DFT results

PBEsol run on LaAlTa2O8 [Imm2] finished: volume = 13.1 Å³/atom
SevenNet-0 (machine-learned potential) run on Ta3NbN4 [Pmm2] finished: volume = 11.0 Å³/atom
PBEsol run on SiC [P4_2/mnm], under uniaxial strain of -2% in the [100] direction finished: volume = 10.7 Å³/atom; vs experiment: unstrained SiC (R3m): volume = 10.33 Å³/atom (diffraction)
rVV10 run on Hf2TiS2Se4 [C2/m] finished: volume = 23.8 Å³/atom
PET-MAD-S 1.6 (machine-learned potential) run on Nb2MoCN2 [Amm2] finished: volume = 10.8 Å³/atom
r2SCAN run on Al3PSb2 [P3m1] finished: volume = 26.3 Å³/atom
optB88-vdW run on KLaTe2 [R-3m] finished: volume = 38.9 Å³/atom; vs experiment: volume = 38.36 Å³/atom (diffraction)
r2SCAN run on Sc2As [P4/nmm] finished: volume = 19.8 Å³/atom
optPBE-vdW run on Ag2CdGeS3Se [Cm] finished: volume = 24.8 Å³/atom
PBEsol run on YCoSi [P4/nmm] finished: volume = 16.8 Å³/atom
r2SCAN run on K2MgZnAu2Se4 [C222] finished: volume = 27.0 Å³/atom
LDA run on zinc-blende CdSe [F-43m], +3% biaxial strain in the (111) plane finished: volume = 27.8 Å³/atom; vs experiment: unstrained CdSe (P63mc): volume = 28.05 Å³/atom (diffraction)
PBEsol run on TaNbGaB [Cm] finished: volume = 14.7 Å³/atom
HSE06 run on TiTa2Mo [F-43m] finished: volume = 16.9 Å³/atom
PBEsol run on ScTe [P6_3/mmc], at 4.5 GPa finished: volume = 23.0 Å³/atom; vs experiment: ScTe (P63/mmc) at ambient pressure: volume = 24.71 Å³/atom (293 K, diffraction)
PET-OMat-S (machine-learned potential) run on Ta3In [Pm-3n] finished: volume = 18.8 Å³/atom
PET-OMat-S (machine-learned potential) run on LiAu2SbS4 [I-4] finished: volume = 23.4 Å³/atom
rSCAN run on KSrSb [F-43m] finished: volume = 42.7 Å³/atom
r2SCAN run on Ag, (111) plane strained biaxially by +1.5% finished: volume = 17.6 Å³/atom; vs experiment: unstrained Ag (Fm-3m): volume = 17.05 Å³/atom (293 K, diffraction)
PBEsol run on V2Fe [P-3m1] finished: volume = 11.7 Å³/atom
PET-OMat-S (machine-learned potential) run on CuGa3Sb2Se2 [P-4m2] finished: volume = 26.2 Å³/atom
r²SCAN+D3(BJ) run on rhombohedral Sb2Te3 [R-3m], -0.8% uniaxial strain along [1-100] finished: volume = 32.6 Å³/atom; vs experiment: unstrained Sb2Te3 (R-3m): volume = 31.24 Å³/atom (diffraction)
HSE06 run on Cd4Zn2STe5 [P3m1] finished: volume = 31.6 Å³/atom
PBEsol run on Mg2SiO4 [P-3m1] finished: volume = 10.5 Å³/atom; vs experiment: Mg2SiO4 (Pnma): volume = 10.34 Å³/atom (diffraction)
r²SCAN+rVV10 run on AlTe [R-3m], (0001) plane strained biaxially by -0.75% finished: volume = 31.1 Å³/atom
r²SCAN+D4 run on MgCu2In2S5 [Cm] finished: volume = 21.3 Å³/atom
r²SCAN+D3(BJ) run on ZrSn2S4Se2 [Cm], +0.75% biaxial strain in the (010) plane finished: volume = 24.6 Å³/atom
r2SCAN run on KSnS3 [P-1], (001) plane strained biaxially by -3% finished: volume = 27.1 Å³/atom
r2SCAN run on Cu2In2Te3S [C2] finished: volume = 27.8 Å³/atom
PBEsol run on CoNiCuSn [Pmmm] finished: volume = 12.7 Å³/atom
rigid-ion Morse (force field) run on B-type Sc2O3 [C2/m], under uniaxial strain of +0.75% in the [001] direction finished: volume = 11.6 Å³/atom; vs experiment: unstrained Sc2O3 (Ia-3): volume = 11.80 Å³/atom (diffraction)
PET-OMat-S (machine-learned potential) run on Ga3P2Sb [I-4m2], (001) plane strained biaxially by +0.8% finished: volume = 23.9 Å³/atom